First-principles data

Ca2CoReO6 (I4/m) | SevenNet-0 (machine-learned potential) | V/N: 12.0 A^3/atom
CuAuO2 (R-3m) | rVV10 (remark: doubtful: it includes the strain energy of another functional's geometry) | ΔEf: -0.19 eV/atom
Fe3Ni3O8 (Imm2), under uniaxial strain of +0.8% in the [001] direction | PBEsol (remark: doubtful) | lattice parameter a: 5.591 angstrom | b lattice parameter: 5.724 angstrom | unit-cell parameter c: 8.213 angstrom | mass density: 5.959 g/cm^3 | average nearest-neighbour interatomic distance: 1.891 angstrom | distance from oxygen to the closest atom in its first coordination shell: 1.860 angstrom
TiCu (R-3m) | MACE-MPA-0 (machine-learned potential) | V/N: 14.5 A^3/atom [experiment: TiCu (P4/mmm): volume = 14.08 Å³/atom (diffraction)]
LaNbO4 (lanthanum orthoniobate) (P2/c) | HSEsol | calculated Eg^dir: 5.164 eV [experiment: LaNbO4 (monoclinic fergusonite, C2/c): band gap = 4.35 eV (powder, UV-vis diffuse reflectance)]
Ba2H3NO6 (P-62m), +2% [0001] uniaxial strain, lateral dimensions fixed | HSE06@PBE | calculated VBM–CBM gap: 4.56 eV
CuBiCl4 (C2/m) | SevenNet-l3i5+D3(BJ) (machine-learned potential) (remark: without LO-TO splitting) | highest optical phonon frequency at Γ: 233 cm^-1
RuCo3Si8 (R-3m) | PBE | electronic density of states near the Fermi level (within about 0.4 eV): 0.365 states/eV per atom